First-principles data

[r2SCAN meta-GGA] Cu2PdTe4 (space group Imma, no. 74): atomic volume = 24.4 Å^3/atom
[r2SCAN meta-GGA] Zr6FeRu5 (space group Immm): atomic volume = 17.1 Å^3/atom
[r2SCAN meta-GGA] Nd2Co3Al9 (space group Cmcm, no. 63): atomic volume = 16.1 Å^3/atom
[r2SCAN+rVV10] RbK3Tl4Br8 (space group R-3m, no. 166): atomic volume = 36.2 Å^3/atom
[r2SCAN+rVV10] Rb2Hg2PtBr8 (space group C2/m, no. 12): atomic volume = 31.2 Å^3/atom
[r2SCAN meta-GGA] SrPb2PtO6 (space group P2_1/c, no. 14): atomic volume = 14.6 Å^3/atom
[r2SCAN+rVV10] NaPaNpSe4 (space group Imma, no. 74): atomic volume = 31.8 Å^3/atom
[r2SCAN+rVV10] CuC6O4N8H4 (space group P-1, no. 2): atomic volume = 10.7 Å^3/atom; vs expt.: volume = 10.96 Å³/atom (123 K, diffraction)
[r2SCAN+U] Mn3AsO8 (space group P63mc): atomic volume = 10.3 Å^3/atom
[r2SCAN meta-GGA] Pd2AgB (space group R3m, no. 160): atomic volume = 14.1 Å^3/atom
[r2SCAN meta-GGA] La2AcO4Br (space group P4/mmm, no. 123): atomic volume = 20.8 Å^3/atom
[r2SCAN meta-GGA] TmRuGa3 (space group Pm-3m): atomic volume = 16.9 Å^3/atom; vs expt.: volume = 17.09 Å³/atom (diffraction)